First-principles data

cubic BaF<sub>2</sub> (No. 225) ((111) plane strained biaxially by -2%) was studied in RPBE, where its theoretical electronic band gap equals 6.74 eV. In the lab, unstrained BaF2 (cubic fluorite, Fm-3m) shows a band gap of 11.0 eV.
Within GW (G0W0 from PBE), B1 SrO ((111) plane strained biaxially by -0.5%) is found to have a theoretical electronic band gap of 4.90 eV. In the lab, unstrained SrO (NaCl type, Fm-3m) shows a band gap of 6.0 eV (approximate).
Within DFT (LDA), CdSnS2 (P-4m2) is found to have a theoretical electronic band gap of 0.49 eV.
ZnCSe<sub>3</sub> (No. 167) was studied in PBE+D4 (remark: doubtful: the gap is so narrow that the bands may be crossed or inverted), where its theoretical electronic band gap equals 0.03 eV.
Within DFT-PBE, Sr<sub>4</sub>SeO<sub>3</sub> (No. 221) is found to have a theoretical electronic band gap of 2.59 eV.
wurtzite InN (P63mc) (at 15 GPa) was studied in DFT (LDA) (remark: doubtful: the gap is so narrow that the bands may be crossed or inverted), where its theoretical electronic band gap equals 0.06 eV. In experiments on InN (P63mc) at ambient pressure, the band gap is 0.7 eV (photoluminescence).
BaSrCl<sub>4</sub> (No. 123) was studied in HSE06@PBE, where its theoretical electronic band gap equals 6.50 eV.
MgO (under biaxial strain of +2% in the (111) plane, other dimensions fixed) was studied in PBE+D3(BJ), where its theoretical electronic band gap equals 4.31 eV. As measured, unstrained MgO (Fm-3m) has a band gap of 7.8 eV (direct).
Within DFT-PBE, Ga (No. 64) (at 10 GPa) is found to have a theoretical electronic band gap of 0.00 eV. Measurements on Ga (Cmce) at ambient pressure find a band gap of 0 eV (a metal, no gap).
CaAl2Se4 (I-4) was studied in HSE06@PBE, where its theoretical electronic band gap equals 3.88 eV.
Within PBE0@PBE, hexagonal diamond Si (No. 194) is found to have a theoretical electronic band gap of 1.58 eV. Experimentally, it has a band gap of 1.2 eV (4-layer polytype, optical transmission).
LiPF<sub>6</sub> (No. 148) was studied in GW (G0W0 from PBEsol), where its theoretical electronic band gap equals 13.02 eV.
Within DFT-r2SCAN, L12 ZrIr<sub>3</sub> is found to have a theoretical electronic band gap of 0.00 eV.
KF (No. 225) was studied in GW (G0W0 from PBE), where its theoretical electronic band gap equals 9.87 eV. When KF (Fm-3m) is measured, the band gap is 11.0 eV.
c-BN (uniaxial strain ε = +1.2% along [110]) was studied in HSE03, where its theoretical electronic band gap equals 5.37 eV. Measurements on unstrained BN (cubic, F-43m) find a band gap of 6.4 eV.
B1 RbCl was studied in HSE06@PBE, where its theoretical electronic band gap equals 6.34 eV. Experiment gives RbCl (Fm-3m) a band gap of 8.2 eV (rocksalt, 80 K, direct, Γ15(3/2)-Γ1 interband threshold, optical absorption).
Within HSE06@PBE, ilmenite NaSbO<sub>3</sub> (No. 148) is found to have a theoretical electronic band gap of 4.53 eV. In experiments on it, the band gap is 3.6 eV (ilmenite).
Within optB88-vdW, MoSiC<sub>2</sub> (No. 160) is found to have a theoretical electronic band gap of 0.00 eV.
2H-SnS2 (P-3m1) (+1.5% biaxial strain in the (0001) plane) was studied in HSE06@PBE (remark: doubtful: the cell may not be fully relaxed), where its theoretical electronic band gap equals 1.88 eV. Measurements on unstrained SnS2 (P-3m1) find a band gap of 2.2 eV (298 K, direct).
Within DFT-r2SCAN, wurtzite SiGe is found to have a theoretical electronic band gap of 0.66 eV. Experimentally, Si0.5Ge0.5 (alloy, amorphous) has an optical gap of 1.43 eV (film, hydrogenated a-Si,Ge:H, about 50 at.% Ge, magnetron sputtered, Tauc plot).
α-Li<sub>2</sub>O was studied in DFT (LDA), where its theoretical electronic band gap equals 4.93 eV. As measured, Li2O (Fm-3m) has an optical gap of 6.6 eV (optical absorption).
cubic perovskite CsCdF3 (+1% biaxial strain in the (001) plane) was studied in rSCAN, where its theoretical electronic band gap equals 4.01 eV.
cubic ZnS (uniaxial strain ε = -0.5% along [111]) was studied in DFT-PBE, where its theoretical electronic band gap equals 2.21 eV. When unstrained ZnS (sphalerite, F-43m) is measured, the band gap is 3.6 eV (at Γ).
cubic SrF<sub>2</sub> was studied in GW (G0W0 from PBE), where its theoretical electronic band gap equals 10.18 eV.
Within GW (G0W0 from LDA), orthorhombic FeS<sub>2</sub> (remark: doubtful: the step to a band edge, which was taken from another method's bands, may not hold here) is found to have a theoretical electronic band gap of 0.58 eV.
Li<sub>2</sub>CuSb (No. 216) (+2% [111] uniaxial strain, lateral dimensions fixed) was studied in PBE0, where its theoretical electronic band gap equals 1.40 eV.
AlIn<sub>2</sub>P<sub>2</sub>As (No. 119) was studied in HSE06@PBE, where its theoretical electronic band gap equals 1.63 eV.
Within DFT-r2SCAN, GaIn<sub>2</sub> (No. 225) (using the PtIn<sub>2</sub> cell parameters) is found to have a theoretical electronic band gap of 0.00 eV.
Within DFT-PBE, Cu3Pt (Fm-3m) is found to have a theoretical electronic band gap of 0.00 eV. As measured, Cu3Pt (disordered fcc (A1), Fm-3m) has a band gap of 0 eV (metallic, no gap).
Na2HgO2 (I4/mmm) was studied in DFT-r2SCAN, where its theoretical electronic band gap equals 2.05 eV.
Within r2SCANh, SrS (No. 225) (using the BaS cell parameters) is found to have a theoretical electronic band gap of 3.73 eV. Experiment gives unstrained SrS (Fm-3m) a band gap of 4.1 eV.
Within SCAN, InAlP<sub>2</sub> (No. 156) is found to have a theoretical electronic band gap of 1.75 eV. Experimentally, In0.5Al0.5P (zincblende random alloy, F-43m) has a smallest direct gap of 2.6 eV (film, low-temperature optical absorption).